## tetragonal CuMnSb [I-4m2]
PBE results
density of states within about 0.4 eV of the Fermi level: 0.373 states/eV per atom
largest spin moment on one atom: 3.826 μB
measured: CuMnSb (F-43m): ordered moment = 3.8 μB (single crystal, for Mn, single-crystal neutron diffraction at low temperature)

## tetragonal Zr3GeO8 [I-42m], under biaxial strain of +1.6% in the (001) plane
PBEsol results
volume: 11 Å³ per atom
measured: unstrained Zr3GeO8 (I-42m): volume = 10.91 Å³/atom (diffraction)

## trigonal ZrWSe2Te2 [P3m1]
PBE results
remark: doubtful
density of states within about 0.4 eV of the Fermi level: 0.500 states/eV per atom

## cubic K2PbClF6 [Fm-3m], under an applied pressure of 1 GPa
r²SCAN results
lattice constant a: 9.349 Å
density: 3.535 g/cm³
mean distance to the nearest neighbour: 2.375 Å
shortest distance from K to its first shell of neighbours: 3.316 Å
longest distance from K to its first shell of neighbours: 3.316 Å
change in volume: -4.196 %